Calculated properties

Within MACE-MPA-0 (machine-learned potential), Pb2ZnSe3 (P3m1) is found to have a formation energy of -0.5 eV per atom.
Within DFT (PBEsol), TaTiSi (P3212) is found to have a formation energy of -0.5 eV per atom.
Within DFT (PBE), NaBaTiBiO6 (F-43m) is found to have a formation energy of -2.0 eV per atom.
BePb3S3Se (R3m) was studied in DFT (PBE) (remark: doubtful: it includes the strain energy of another functional's geometry), where its formation energy equals -0.4 eV per atom.
HgZn5Se2Te4 (P3m1) was studied in DFT (r2SCAN) (remark: doubtful: it includes the strain energy of another functional's geometry), where its formation energy equals -0.6 eV per atom.
Within MACE-MPA-0 (machine-learned potential), VSnS4 (Imma) is found to have a formation energy of -0.6 eV per atom.
Within DFT (PBEsol), SrSbNO2 (I4/mcm) is found to have a formation energy of -1.4 eV per atom.
TiHf2NbO8 (Cmm2) was studied in DFT (PBE) (remark: doubtful: it includes the strain energy of another functional's geometry), where its formation energy equals -3.2 eV per atom.
Within DFT-LDA, BYNO (Ba2YNbO6) (P4/mmm) (remark: doubtful: it includes the strain energy of another functional's geometry) is found to have a formation energy of -3.4 eV per atom.
MnFeSb (P-62m) was studied in SCAN (remark: doubtful: it includes the strain energy of another functional's geometry), where its formation energy equals 0.1 eV per atom.
Within DFT (PBEsol), ordered Ta0.2Nb0.8C (Amm2) is found to have a formation energy of -0.2 eV per atom.
Within DFT (PBE), ordered ZrGeSe0.5S0.5 (P4mm) (remark: doubtful: it includes the strain energy of another functional's geometry) is found to have a formation energy of -1.1 eV per atom.
VTaO4 (I-4m2) (moments aligned ferromagnetically) was studied in DFT (r2SCAN) (remark: doubtful: it includes the strain energy of another functional's geometry), where its formation energy equals -2.9 eV per atom.
Within revPBE, ordered Hf0.5Ti0.5N (P4/nmm) (remark: doubtful: it includes the strain energy of another functional's geometry) is found to have a formation energy of -1.5 eV per atom.
Within PET-OMat-S (machine-learned potential), Ga2AlPAs2 (Imm2) is found to have a formation energy of -0.4 eV per atom.
HAsS3 (R-3) was studied in RPBE+D3 (remark: doubtful: it includes the strain energy of another functional's geometry), where its formation energy equals 0.3 eV per atom.
Within PBE+D3(BJ), ordered GaSe0.5S0.5 (R3m) is found to have a formation energy of -0.6 eV per atom.
Cd2SeTe (P3m1) was studied in SCAN (remark: doubtful: it includes the strain energy of another functional's geometry), where its formation energy equals -0.6 eV per atom.
Within PET-OMat-S (machine-learned potential), CaAl2 (I4/mmm) is found to have a formation energy of -0.1 eV per atom. As measured, CaAl2 (Fd-3m) has a formation enthalpy of -100 kJ/mol.
Sn2GeC (Cm) was studied in DFT (PBE) (remark: doubtful: it includes the strain energy of another functional's geometry), where its formation energy equals 0.8 eV per atom.
PtNi3Si4 (R3) was studied in DFT (PBEsol), where its formation energy equals -0.5 eV per atom.
Ti2Ag (I4/mmm) was studied in DFT (PBEsol), where its formation energy equals -0.1 eV per atom. Measurements on it find a formation enthalpy of -6.901 kJ/mol (powder, direct synthesis calorimetry).
ordered Zr0.5Ti0.5O2 (Pmc2_1) was studied in WC (remark: doubtful: it includes the strain energy of another functional's geometry), where its formation energy equals -3.4 eV per atom. In the lab, ZrTiO4 (Pbcn) shows a formation enthalpy of -2024.1 kJ/mol (298 K).
Within DFT (PBE), ordered Hf0.5Zr0.5O2 (I4_1/a) (remark: doubtful: it includes the strain energy of another functional's geometry) is found to have a formation energy of -3.5 eV per atom.